First-principles data

Q: What does B1WC give for NiWO4 (P2/c) (+1.5% biaxial strain in the (010) plane, other dimensions held) (remark: not the ground state)?
A: The magnetic moment is 0.33 μB per atom.

Q: What does DFT (LDA) give for Ni2CuIn (P4/mmm) (remark: doubtful)?
A: The mean Fermi velocity is 4.271 10⁵ m/s.

Task: estimate the rVV10 result for ordered Ga0.5Al0.5Se (P-6m2).
Answer: elastic constant C13 12.24 GPa, elastic constant C33 38.27 GPa, elastic constant C44 9.24 GPa and Poisson's ratio (Hill average) 0.262

Task: estimate the HSE06+D3(BJ) result for GaInSSe (R3m) (biaxial ε_∥ = -3%, (0001) plane).
Answer: calculated band gap 1.95 eV

Task: estimate the DFT-r2SCAN result for ordered PtSe0.25S0.75 (I-42m).
Answer: density 10.23 g/cm³, mean distance to the nearest neighbour 2.335 Å, lattice constant a 5.003 Å, lattice constant c 12.40 Å, mean distance from S to its 4 nearest neighbours 2.336 Å and mean distance from Se to its 4 nearest neighbours 2.398 Å

Task: estimate the DFT-r2SCAN result for Br2Cs3F (P-3m1).
Answer: lowest optical phonon at the zone centre (negative if imaginary) 38.89 cm⁻¹

Task: estimate the DFT-PBEsol result for ThSiO4 (I41/amd).
Answer: elastic constant C44 60.78 GPa, Poisson's ratio (Hill average) 0.348, longitudinal speed of sound in a polycrystal 6.186 km/s, transverse speed of sound in a polycrystal 2.988 km/s and elastic Debye temperature 421.2 K

Q: What does DFT-r2SCAN give for ordered Sc0.5Al0.5N (R-3m) (biaxial ε_∥ = +3%, (0001) plane)?
A: The volume is 10.4 Å³ per atom.

Task: estimate the BLYP result for MgPb2S3SeSn (Pm) (remark: doubtful: this method may have relaxed the cell to another structure than the given one).
Answer: volume 27.6 Å³ per atom

Q: What does DFT-r2SCAN give for Y2ZrNiCu2Al3 (Amm2)?
A: The volume is 17.9 Å³ per atom.

Experiment gives unstrained MgMoO4 (C2/m) a refractive index of 1.82 (powder, at 589 nm, least principal value, grain immersion in white light).
Q: What does HSE06+BSE give for wolframite-type MgMoO4 (biaxial ε_∥ = -2.4%, (001) plane)?
A: The binding energy of the lowest direct exciton is 0.762 eV, the energy of the lowest bright exciton is 3.343 eV and the refractive index at 589 nm with excitons is 2.398.

Q: What does PET-OMat-S (machine-learned potential) give for Hg3BeSe2Te2 (Pmm2)?
A: The shear modulus (Hill average) is 16.37 GPa, the Young's modulus (Hill average) is 43.36 GPa, the Poisson's ratio (Hill average) is 0.325, the longitudinal speed of sound in a polycrystal is 2.972 km/s, the transverse speed of sound in a polycrystal is 1.514 km/s and the elastic Debye temperature is 163.0 K.